First-principles data

DFT (r2SCAN) predicts that NaCuGe (space group I4/mmm) has a net moment of 0.0 μB/atom. r²SCANh predicts that hexagonal La2O3 has a net moment of 0.0 μB/atom. DFT (r2SCAN) predicts that Hf3Re2Au (space group P4/mmm) has a net moment of 0.0 μB/atom. DFT (r2SCAN) gives ZnIn (space group No. 194) a net moment of 0.0 μB/atom. r²SCAN+rVV10 predicts that La2O (space group R-3m) (remark: the magnetic order is undecided) has a net moment of 0.1 μB/atom. DFT (PBEsol) predicts that Y4Sb3Te (space group No. 47) has a net moment of 0.0 μB/atom. DFT (r2SCAN) gives BaSiF6 (space group No. 166) a net moment of 0.0 μB/atom. DFT (r2SCAN) predicts that pyrite-type RuS2 has a net moment of 0.0 μB/atom. rev-vdW-DF2 gives Ba2RhPd (space group No. 194) (remark: the magnetic order is undecided) a net moment of 0.1 μB/atom. DFT (PBEsol) predicts that ThAsSe (space group P4/nmm) has a net moment of 0.0 μB/atom. DFT (r2SCAN) gives Na2NbF6 (space group No. 136) (remark: the magnetic order is undecided) a net moment of 0.1 μB/atom. DFT (r2SCAN) predicts that La5Ir2 (space group No. 15) (remark: the magnetic order is undecided) has a net moment of 0.0 μB/atom. DFT (r2SCAN) predicts that Y2IrGa3 (space group No. 8) has a net moment of 0.0 μB/atom. DFT (r2SCAN) gives Ba3Sn2N2 (space group P21/m) a net moment of 0.0 μB/atom. DFT (r2SCAN) predicts that Mo2Si (space group No. 162) has a net moment of 0.0 μB/atom. r²SCAN+U predicts that LiCrP2O7 (space group P21) (remark: the magnetic order is undecided) has a net moment of 0.3 μB/atom. DFT (r2SCAN) predicts that Sc2B3C2 (space group No. 65) has a net moment of 0.0 μB/atom. hybrid DFT (HSE06) gives La7Ta3W4O30 (space group No. 2) a net moment of 0.0 μB/atom. DFT (r2SCAN) gives SrSn2O5 (space group No. 64) a net moment of 0.0 μB/atom. DFT (r2SCAN) gives LaNiOs (space group No. 74) (remark: the magnetic order is undecided) a net moment of 0.0 μB/atom. r²SCAN+rVV10 gives NbSe2Cl2 (space group No. 2) a net moment of 0.0 μB/atom. r²SCAN+rVV10 predicts that Ti4Fe (space group I4/m) has a net moment of 0.1 μB/atom. DFT (r2SCAN) gives layered double perovskite BaLaCo2O6 a net moment of 0.5 μB/atom. Measurements on BaLaCo2O6 (P4/mmm) find a saturation moment per atom of 0.3 μB (5 K, SQUID magnetometry). r²SCAN+U gives Sr5Cu2O8 (space group No. 139) a net moment of 0.0 μB/atom. DFT (r2SCAN) gives Y6WO12 (space group R-3) a net moment of 0.0 μB/atom. DFT (r2SCAN) predicts that ZrFe4Al (space group No. 216) has a net moment of 1.2 μB/atom. r²SCAN+U predicts that TiV2O4 (space group No. 2) has a net moment of 0.0 μB/atom. r²SCAN+rVV10 predicts that YTh3 (space group No. 12) has a net moment of 0.0 μB/atom. DFT (r2SCAN) predicts that Rh3Se8 (space group No. 148) has a net moment of 0.0 μB/atom. r²SCAN+rVV10 predicts that Pb9(ClO4)2F16 (space group No. 148) has a net moment of 0.0 μB/atom. DFT (r2SCAN) predicts that Y2AuSi3 (space group No. 70) has a net moment of 0.0 μB/atom. DFT (r2SCAN) predicts that CuAl5 (space group No. 123) has a net moment of 0.0 μB/atom.